alpha-Na2PtO3
functional: r2SCAN
volume per atom: 11.2 Å³ per atom
experimental value: volume 11.23 Å³/atom (diffraction)

Pd7SnSb2 (I4/mmm, No. 139)
functional: r2SCAN
volume per atom: 17.9 Å³ per atom

Magnéli phase V5O9
functional: r2SCANh
volume per atom: 10.1 Å³ per atom
experimental value: volume 10.00 Å³/atom (diffraction)

Sr2MgTeO6 (I4/m)
functional: r2SCAN+rVV10
volume per atom: 12.3 Å³ per atom

Ba2Sb2O7 (P-1, No. 2)
functional: r2SCAN
volume per atom: 17.2 Å³ per atom

AgAlTeS (Cc)
functional: r2SCAN+rVV10
volume per atom: 25.2 Å³ per atom

YSc15Mo8O48 (Fmm2)
functional: r2SCANh
volume per atom: 11.7 Å³ per atom

Ac4GeTe3 (Cmmm, No. 65)
functional: r2SCAN+rVV10
volume per atom: 36.8 Å³ per atom

Zn6VO4(PO4)3 (P1)
functional: r2SCAN
volume per atom: 12.9 Å³ per atom

Ti26In26N13Cl (R3, No. 146), non-spin-polarized
functional: r2SCAN
volume per atom: 16.6 Å³ per atom

ordered ZnTe0.5Se0.5 (R3m, No. 160)
functional: r2SCAN
volume per atom: 25.6 Å³ per atom

Gd8Ga7BO24 (P-1, No. 2)
functional: r2SCAN
volume per atom: 11.3 Å³ per atom

MgCu3 (P63/mmc)
functional: r2SCAN
volume per atom: 13.8 Å³ per atom

ScZr2Bi (Cmcm, No. 63)
functional: r2SCAN
volume per atom: 24.4 Å³ per atom

chalcopyrite BeSiN2 (I-42d, No. 122)
functional: r2SCAN
volume per atom: 8.3 Å³ per atom
experimental value: BeSiN2 (Pna21): volume 8.36 Å³/atom (diffraction)

Tl2Au2P2Se6 (C2/m, No. 12)
functional: r2SCAN
volume per atom: 27.2 Å³ per atom
experimental value: volume 25.81 Å³/atom (175 K, diffraction)

SrRh2B2 (Fddd, No. 70)
functional: r2SCAN
volume per atom: 15.1 Å³ per atom
experimental value: volume 15.02 Å³/atom (diffraction)

ordered HgGeAs0.5P1.5 (C2, No. 5)
functional: r2SCAN
volume per atom: 23.1 Å³ per atom

NaNdPt4 (F-43m, No. 216)
functional: r2SCAN+rVV10
volume per atom: 18.3 Å³ per atom

Hf2Ir6H (Fm-3m, No. 225)
functional: r2SCAN
volume per atom: 13.8 Å³ per atom

Mg5Hg3 (P63/mcm)
functional: r2SCAN
volume per atom: 21.6 Å³ per atom
experimental value: volume 21.90 Å³/atom (diffraction)

TiNbGaC (P-3m1)
functional: r2SCAN
volume per atom: 14.0 Å³ per atom

Zr12AgAl3 (P4/mmm, No. 123)
functional: r2SCAN
volume per atom: 21.0 Å³ per atom

HfTiZnN (Cmcm, No. 63)
functional: r2SCAN
volume per atom: 13.7 Å³ per atom